Calculated properties

YScInN3 (P3m1) | r2SCAN | theoretical band gap 1.59 eV
Ga1 In1 O4 Zn1 (R3m, No. 160), (0001)-plane biaxial strain: +1.5% | HSE06@PBE | theoretical band gap 2.78 eV [experimental value: unstrained Ga1 In1 O4 Zn1 (R-3m): band gap = 3.27 eV (powder, optical gap)]
Ga3PAs2 (P3m1), +1% biaxial strain in the (0001) plane | PBE0@PBE | theoretical band gap 1.79 eV
Br1 Mn2 Sb1 (R3m, No. 160), cell parameters taken from Mn2AsBr | LDA | theoretical band gap 0.00 eV